Q: What does r2SCAN+rVV10 give for KLaCdCl6 in P-31c?
A: The calculated VBM–CBM gap is 4.92 eV.

Q: What does DFT-HSE06 give for Cu3Ni3S8 in R-3m?
A: The calculated VBM–CBM gap is 0.00 eV.

Task: estimate the DFT-HSE06 result for Sr₅ZrTi₄O₁₅ in R3̄m.
Answer: calculated VBM–CBM gap 3.52 eV
As measured, SrTi0.8Zr0.2O3 (alloy, Pm-3m) has a band gap of 3.19 eV (nanostructure, UV-visible absorption onset).

Q: What does DFT-HSE06 give for TaWO₆ in Fm3̄m?
A: The calculated VBM–CBM gap is 0.00 eV.